Simulation summary

According to r2SCAN+rVV10, Ba2HfSi2O8 (P4bm) (remark: doubtful: it includes the strain energy of another functional's geometry) has a formation energy of -3.44 eV per atom.

According to revPBE, tetragonal Ga<sub>2</sub>S<sub>2</sub>Te (I4<sub>1</sub>md) (remark: doubtful: it includes the strain energy of another functional's geometry) has a formation energy of -0.56 eV per atom.

At the PET-MAD-S 1.6 (machine-learned potential) level, tetragonal ILaS<sub>4</sub>Sc<sub>2</sub> (P4/mmm) shows a formation energy of -2.08 eV per atom.

According to DFT (PBEsol), Zn2InScO5 (P63/mmc) has a formation energy of -2.07 eV per atom.

At the PET-OMat-S (machine-learned potential) level, InSc2N3 (Immm) (remark: without LO-TO splitting) shows a highest zone-center phonon of 533 cm⁻¹.

At the DFT (r2SCAN) level, hexagonal MoS<sub>2</sub>Se<sub>2</sub>V (P-6m2) (+1.5% equibiaxial strain in (0001)) shows a magnetic moment of 0.17 μB per atom.

According to DFT (LDA), KNO3 phase IV (Pnma) (+1% biaxial strain in the (001) plane) has a longest distance from O to its first shell of neighbours of 1.253 Å and a strain normal to the (001) plane of -0.990 %.

At the DFT (PBEsol) level, hexagonal CrN<sub>2</sub>Ta (P-6) shows a volume of 10.0 Å³ per atom.

At the DFT (PBEsol) level, hexagonal Co<sub>6</sub>Ge<sub>6</sub>Nb (P6/mmm) (at the lattice parameters of NbRh<sub>6</sub>Ge<sub>6</sub>) shows a density of states within about 0.4 eV of the Fermi level of 0.996 states/eV per atom.

Experimentally, CsI (Pm-3m) has a density of 4.51 g/cm³ (cubic, 298 K) and a = 4.567 Å (diffraction). According to DFT (PBE), cubic cesium iodide has a density of 4.250 g/cm³, a mean distance to the nearest neighbour of 4.040 Å, a lattice constant a of 4.665 Å and a mean distance from the I site to its 8 nearest neighbours of 4.040 Å.

At the rev-vdW-DF2 level, AlC<sub>2</sub>Ta<sub>3</sub> MAX phase (uniaxial strain ∥ [0001]: +1%) shows a density of states within about 0.4 eV of the Fermi level of 0.191 states/eV per atom.

At the DFT (LDA) level, rhombohedral AlAsGaSb (R3m) (+0.8% equibiaxial strain in (0001)) shows a volume of 25.5 Å³ per atom.

According to DFT (PBE), Ga2Al3BN6 (P3m1) has a density of 4.245 g/cm³, a mean distance to the nearest neighbour of 1.830 Å, a lattice constant a of 3.078 Å, a lattice constant c of 15.03 Å and a mean distance from the Ga site to its 4 nearest neighbours of 1.932 Å.

According to DFT (r2SCAN), orthorhombic FeHSe<sub>2</sub> (Cmcm) has a calculated band gap of 0.00 eV.

Experimentally, MgS (Fm-3m) has a bulk modulus of 78.9 GPa. According to DFT (r2SCAN), rock salt magnesium sulfide has a bulk modulus of 82 GPa.

At the DFT (PBE) level, monoclinic Ge<sub>4</sub>Ni<sub>3</sub>Pd (Pm) (uniaxial strain ∥ [100]: -1.6%) shows a longest distance from Ni to its first shell of neighbours of 2.909 Å and a mean transverse strain of 0.595 %.

Experimentally, NaSbO3 (R-3) has a = 5.301, c = 15.932 Å (X-ray diffraction) and a density of 4.95 g/cm³ (brizziite, calculated from X-ray cell). According to DFT (PBEsol), ilmenite sodium antimonate (R-3) has a lattice constant a of 5.335 Å, a lattice constant c of 16.02 Å, a density of 4.863 g/cm³ and a mean distance to the nearest neighbour of 2.063 Å.

According to DFT (PBE), tetragonal CuIn<sub>2</sub>LiSe<sub>4</sub> (I-4) (-2.4% equibiaxial strain in (001)) (remark: without LO-TO splitting) has a highest zone-center phonon of 361 cm⁻¹.

According to DFT (PBE), monoclinic Ge<sub>3</sub>PtSSeTe<sub>2</sub> (Pm) has a mean distance from the Pt site to its 6 nearest neighbours of 2.728 Å.

According to EAM (force field), L10 FeNi (at a pressure of 3 GPa) has a lowest optical phonon at the zone centre (negative if imaginary) of 387.8 cm⁻¹.

At the PBEsol+D3 level, orthorhombic Al<sub>3</sub>As<sub>2</sub>P (Cmc2<sub>1</sub>) (uniaxial ε_[010] = +3%, ε<sub>⊥</sub> = 0) shows an electron effective mass of 0.31 electron masses.

At the DFT (PBE) level, L10 iron palladium (P4/mmm) (at a pressure of 7.5 GPa) shows a volume of 13.4 Å³ per atom.

According to GW (G₀W₀@PBE), cubic GeO<sub>3</sub>Ti (remark: doubtful: the step to a band edge, which was taken from another method's bands, may not hold here) has a calculated smallest direct gap of 3.265 eV.

At the DFT (r2SCAN) level, a two-dimensional crystal of As<sub>2</sub>Te<sub>3</sub> (arsenic telluride) (both in-plane lattice constants changed by +4.8%) shows a hole mass (harmonic mean over directions) of 0.566 m_e, an energy relative to the unstrained cell of 23.96 meV/atom and a mean in-plane stress, positive in tension of 1.691 N/m.

At the DFT (PBEsol) level, hexagonal Ag<sub>3</sub>Li (P6<sub>3</sub>/mmc) ((0001)-plane biaxial strain: +3%, cell clamped out of plane) shows a mean distance to the nearest neighbour of 2.870 Å, a shortest distance from Li to its first shell of neighbours of 2.870 Å and a longest distance from Li to its first shell of neighbours of 2.901 Å.

At the DFT (PBEsol) level, tetragonal CrCuN<sub>2</sub>Rb (P-4m2) shows a density of 4.861 g/cm³, a mean distance to the nearest neighbour of 2.153 Å, a lattice constant a of 3.512 Å, a lattice constant c of 6.343 Å and a mean distance from the Cr site to its 4 nearest neighbours of 1.973 Å.

At the GFN1-xTB (tight binding) level, monoclinic Ge<sub>4</sub>SiSn<sub>3</sub> (Cm) (-1% equibiaxial strain in (001)) shows a volume of 26.6 Å³ per atom.

At the rVV10 level, tetragonal GeO<sub>2</sub>Pb (P4/nmm) shows a formation energy of -1.18 eV per atom.

When unstrained V (Im-3m) is measured, the volume is 13.72 Å³/atom (diffraction). According to DFT (PBEsol), cubic V (vanadium) (Im-3m) (+1% equibiaxial strain in (110)) has a volume of 13.0 Å³ per atom.

According to DFT (PBE), orthorhombic NiPtSi<sub>2</sub> (Pmn2<sub>1</sub>) (uniaxial ε_[010] = +1.5%, ε<sub>⊥</sub> = 0) has a density of states within about 0.2 eV of the Fermi level of 0.274 states/eV per atom.

When GeNa2Zn (Cmcm) is measured, the volume is 23.45 Å³/atom (167 K, diffraction). At the SevenNet-0 (machine-learned potential) level, orthorhombic GeNa<sub>2</sub>Zn (Cmcm) shows a volume of 23.9 Å³ per atom.

According to PET-MAD-S 1.6 (machine-learned potential), trigonal Cl<sub>6</sub>Cs<sub>2</sub>HfW (P-3m1) has an elastic constant C44 of 19.49 GPa, a Poisson's ratio (Hill average) of 0.255, a longitudinal speed of sound in a polycrystal of 2.912 km/s, a transverse speed of sound in a polycrystal of 1.670 km/s and an elastic Debye temperature of 183.4 K.